Task: estimate the GGA-PBE result for vanadium gallium boride (V3Ga2B4) in P-6m2.
Answer: formation energy -0.60 eV/atom

Task: estimate the r²SCAN result for Cr2SiB2 in P6_3/mmc.
Answer: bulk modulus 196 GPa

Task: estimate the GW (G0W0 from r2SCAN) result for cristobalite-like germanium diselenide in I-42d.
Answer: computed band gap 2.77 eV
In experiments on GeSe2 (amorphous), the optical gap is 2.2 eV (optical absorption).

Task: estimate the r²SCAN result for intermetallic Nb5NiAuGa in Fmmm.
Answer: density 9.84 g/cm³, energy above competing phases 44 meV/atom, cohesive energy 5.60 eV/atom and states at Fermi level 0.91 per eV per atom

Q: What does r²SCAN give for intermetallic CeRhPt2 in P3_121?
A: The density is 15.17 g/cm³, the energy above competing phases is 16 meV/atom, the cohesive energy is 6.11 eV/atom and the states at Fermi level is 0.80 per eV per atom.

Q: What does r²SCAN give for strontium gadolinium thallium nitride (SrGd2TlN) in P4/mmm?
A: The formation energy is -0.88 eV/atom.

Q: What does r2SCAN+U give for nickel carbonate in P6_322?
A: The largest atomic moment is 1.74 μB, the magnetisation is 0.50 T and the lead of parallel spins over the best other order is 0.8 meV per magnetic atom.
Measurements on NiCO3 (R-3c) find an ordered moment of 1.9 μB (for Ni, at 4.5 K, by neutron diffraction, on a powder).

Q: What does HSE give for strontium hafnium tantalum oxide (SrHfTa2O8) in P2/c?
A: The volume is 13.1 Å³/atom.

Q: What does GGA-PBE give for cesium beryllium titanium sulfide (Cs2BeTiS4) in Fddd?
A: The density is 3.01 g/cm³, the energy above competing phases is -23 meV/atom and the cohesive energy is 4.19 eV/atom.

Q: What does Boltzmann equation in PET-MAD, on a structure that the potential relaxed and DFT didn't give for pyrite-type iron diselenide (temperature: 300)?
A: The share of the lattice thermal conductivity that is tunnelling between modes at 300 K by the Boltzmann equation in a learned potential is 2 %, the share of the heat-carrying phonons' scattering that is by four-phonon collisions at 300 K by the Boltzmann equation in a learned potential is 5 % and the free path beyond which half of the heat is carried at 300 K by the Boltzmann equation in a learned potential is 40.3 nm.

Q: What does r2SCAN+D4 give for silver scandium selenide (AgScSe2) in R-3m?
A: The net magnetic moment is 0.00 μB/atom.

Task: estimate the r²SCAN result for barium gold iridium oxide (Ba2AuIrO6) in I4/m.
Answer: formation energy -1.63 eV/atom